First-principles data

formula, space group, functional, remark, result, experimental value
rhombohedral FrNpF6, R-3, r2SCAN, -, energy separation to the next valence band of the same spin 0.45 eV; absolute energy difference between the majority- and minority-spin VBMs 2.57 eV, -
La10Sb3Se7, C2/m, r2SCAN+rVV10, -, calculated band-gap energy (incl. SOC) 0.00 eV, -
cubic GdRh4Cd, F-43m, r2SCAN, -, m(Gd) 7.08 μ_B; m(Rh) -0.07 μ_B, -
cubic SrW4O12, Im-3m, r2SCAN+U, -, bulk modulus B 244 GPa, -
orthorhombic Cm3P2S, Immm, r2SCAN, -, Cm 6d orbital occupancy per atom 2.1; Cm 5f orbital occupancy per atom 7.1; band center ε_5f − E_F of occupied Cm states -3.82 eV; P 3p orbital occupancy per atom 3.7; barycentre of the filled part of the P 3p band referenced to the Fermi energy -2.95 eV; S 3p orbital occupancy per atom 4.5, -
monoclinic Na4FePtO6, C2, r2SCAN+U, -, net magnetization 0.35 T; spin polarization P at the Fermi energy 100 %, -
tetragonal CaLa2Ga2, P4/mbm, r2SCAN, -, "unscreened plasma frequency 2.05 eV; v_F,rms 2.38 ×10⁵ m/s; ρλ 29.6 ×10⁻¹⁶ Ω m²; plasma frequency along the direction where it is lowest 1.74 eV; highest plasma frequency ω_p in any direction 2.55 eV; ρλ product along the best axis 19.9 ×10⁻¹⁶ Ω m²", -
tetragonal Fe2NiSi, P4/mmm, r2SCAN, -, distance between nearest iron atoms 2.43 Å; Ni–Si nearest-neighbor distance 2.43 Å, -
paramontroseite VO2, Pnma, r2SCAN+U, -, average volume per atom 10.7 Å^3/atom, volume 11.21 Å³/atom (diffraction)
orthorhombic AgCu4F7, Imm2, HSE06, -, calculated VBM–CBM gap 1.50 eV, -
tetragonal NbPd9Sn2, P4/mmm, r2SCAN, -, Nb–Pd nearest-neighbor distance 2.75 Å; distance between nearest palladium atoms 2.75 Å; Pd–Sn nearest-neighbor distance 2.80 Å, -
monoclinic Ba3Rh2Zn4, C2/m, r2SCAN, -, interband part of Im ε(ω) at a photon energy of 3 eV 8.1; interband part of Im ε(ω) at a photon energy of 5 eV 2.3, -
monoclinic Cu2Te2Se5, C2/m, r2SCAN+rVV10, -, average QTAIM atomic volume of Cu 14.7 Å3; average QTAIM atomic volume of Te 27.2 Å3; average QTAIM atomic volume of Se 28.7 Å3, -
tetragonal YSc5Zn4, P4/mmm, r2SCAN, -, (ρλ)_max (worst transport axis) 24.9 ×10⁻¹⁶ Ω m², -
tetragonal SmCo2B2, I4/mmm, r2SCAN, "metallic, and in good metals electrons carry most of the heat", ratio of bulk modulus to shear modulus 1.47; compressional wave velocity 6.12 km s⁻¹; transverse acoustic velocity 3.66 km s⁻¹; v_m 4.05 km s⁻¹; Debye characteristic temperature 523 K; minimum lattice thermal conductivity κ_min 1.4 W m-1 K-1, -
rhombohedral scandium chloride, R-3, HSE06, -, calculated VBM–CBM gap 5.16 eV, -
tetragonal La8Pd5Pt, I-4, r2SCAN, -, La 5d projected DOS at the Fermi level (states/eV per La atom) 1.26; La 4f projected DOS at the Fermi level (states/eV per La atom) 0.16; Pd 4d projected DOS at the Fermi level (states/eV per Pd atom) 0.15; Pt 5d projected DOS at the Fermi level (states/eV per Pt atom) 0.14, -
monoclinic Ag4Au2Sn3, C2/m, r2SCAN, -, Ag 4d projected DOS at the Fermi level (states/eV per Ag atom) 0.050; Au 5d projected DOS at the Fermi level (states/eV per Au atom) 0.081; Sn 5s projected DOS at the Fermi level (states/eV per Sn atom) 0.062; Sn 5p projected DOS at the Fermi level (states/eV per Sn atom) 0.49, -
monoclinic CeBrCl3, C2/m, r2SCAN+rVV10, -, average QTAIM atomic volume of Ce 17.4 Å3; average QTAIM atomic volume of Br 32.9 Å3; average QTAIM atomic volume of Cl 28.0 Å3, -
orthorhombic La2RhPt, Amm2, r2SCAN, -, La–Rh nearest-neighbor distance 2.92 Å; Rh–Pt nearest-neighbor distance 3.00 Å, -
monoclinic Sr6TeSe2S3, C2/m, r2SCAN+SOC, -, SOC-induced valence-band spin splitting 0.00 meV; valence-band spin-splitting coefficient α 0.00 eV Å; spin splitting Δ_CB 0.00 meV; spin-splitting strength α in the conduction band 0.00 eV Å, -
tetragonal LaSnTe, I4/mmm, r2SCAN+rVV10, -, La 5d projected DOS at the Fermi level (states/eV per La atom) 0.61; La 4f projected DOS at the Fermi level (states/eV per La atom) 0.083; Sn 5s projected DOS at the Fermi level (states/eV per Sn atom) 0.039; Sn 5p projected DOS at the Fermi level (states/eV per Sn atom) 0.80; Te 5s projected DOS at the Fermi level (states/eV per Te atom) 0.003; Te 5p projected DOS at the Fermi level (states/eV per Te atom) 0.22, -
monoclinic Sc6Bi5Sb, C2/m, r2SCAN+rVV10, -, calculated VBM–CBM gap 0.00 eV, -
cubic Eu2RuH6, Fm-3m, r2SCAN, -, average volume per atom 11.6 Å^3/atom, -